LDA gives LuKTe$_2$ in R$\bar{3}$m, No. 166 a volume of 31.6 A^3/atom.
BLYP predicts that TiNH in F-43m has a volume of 8.8 A^3/atom.
r²SCAN predicts that Cs2InCl5 in I4mm has a volume of 36.6 A^3/atom.
In experiments on ReO3 (Pm-3m), the volume is 13.02 Å³/atom (diffraction). rev-vdW-DF2 gives cubic rhenium trioxide a volume of 13.2 A^3/atom.
r²SCAN gives CuTi$_2$ in P2$_1$/m, No. 11 a volume of 15.1 A^3/atom.
PET-OMat-S (machine-learned potential) gives VCa$_2$O$_3$ in Immm, No. 71 ([010] axis strained uniaxially by -1.6%) a volume of 12.7 A^3/atom.
r²SCAN gives AgK$_2$OI in P4/mmm, No. 123 a volume of 26.5 A^3/atom.
PBEsol gives ordered HgSe$_{0.4}$Te$_{0.6}$ in R3m, No. 160 ([1$\bar{1}$00] axis strained uniaxially by +0.75%) a volume of 32.2 A^3/atom.
Measurements on Sn2Ta (Fddd) find a volume of 22.04 Å³/atom (diffraction). r²SCAN gives Sn$_2$Ta in I4/mcm, No. 140 a volume of 22.3 A^3/atom.
PBEsol predicts that NiPdMg$_2$ in P4/mmm, No. 123 has a volume of 14.6 A^3/atom.
MS0 gives TaZr$_2$C$_3$ in P$\bar{3}$m1, No. 164 a volume of 12.3 A^3/atom.
PBEsol+D3(BJ) gives GeGaSbSe in P3m1, No. 156 (remark: doubtful: it relaxed to a cell whose proportions differ from the given one's by over 8%) a volume of 24.9 A^3/atom.
r2SCAN+D3(BJ) predicts that IBrCl2 in P-1 (at 4 GPa) has a volume of 26.4 A^3/atom.
r2SCAN+D3(BJ) gives Zr3S2Se2Te2 in C2/m a volume of 27.0 A^3/atom.
LDA predicts that In$_2$MgSe$_3$S in P1, No. 1 has a volume of 26.4 A^3/atom.
HSE06 gives ordered Al$_2$Zr$_{0.5}$Ti$_{0.5}$O$_5$ in Amm2, No. 38 a volume of 10.6 A^3/atom.
r²SCAN gives AlCu$_2$Ag in Ama2, No. 40 a volume of 13.7 A^3/atom.
HSE06 gives ordered SrSe$_{0.8}$Te$_{0.2}$ in Immm, No. 71 a volume of 32.2 A^3/atom.
Experimentally, MgO (Fm-3m) has a volume of 9.33 Å³/atom (diffraction). r²SCAN gives CsCl-type magnesium oxide a volume of 9.0 A^3/atom.
PET-OMat-S (machine-learned potential) gives WVCN in P3m1, No. 156 ([11$\bar{2}$0] axis strained uniaxially by +0.8%) a volume of 9.8 A^3/atom.
PBEsol predicts that Ca2AuAl7 in P-4m2 has a volume of 20.2 A^3/atom.
r2SCAN+rVV10 gives TiSi$_2$O$_6$ in P$\bar{3}$1m, No. 162 a volume of 8.6 A^3/atom.
SevenNet-0 (machine-learned potential) gives Pb$_3$BaO$_4$ in I4mm, No. 107 ([100] axis strained uniaxially by +1.5%) a volume of 21.4 A^3/atom.
r²SCAN predicts that AgLiO in F$\bar{4}$3m, No. 216 has a volume of 12.7 A^3/atom.
BEEF-vdW predicts that BiTe2 in C2/m has a volume of 38.7 A^3/atom.
OFR2 predicts that OsMn$_2$Si in Pmmm, No. 47 (remark: doubtful) has a volume of 12.1 A^3/atom.
Measurements on InN (P63mc) find a volume of 15.39 Å³/atom (diffraction). PET-OMAD-S (machine-learned potential) gives rock-salt InN in Fm-3m a volume of 12.6 A^3/atom.
TPSS predicts that AlHfTi$_6$ in P$\bar{6}$m2, No. 187 has a volume of 17.4 A^3/atom.
Tersoff (force field) predicts that GeSi2 in Imma (-3% biaxial strain in the (001) plane) has a volume of 20.2 A^3/atom.
optB88-vdW gives BiCuSe$_2$ in R3m, No. 160 a volume of 27.8 A^3/atom.
MACE-MPA-0 (machine-learned potential) gives In$_3$ScZn$_2$O$_8$ in R$\bar{3}$m, No. 166 a volume of 13.0 A^3/atom.
mBEEF predicts that GaCuBeSe$_3$ in Cm, No. 8 has a volume of 20.3 A^3/atom.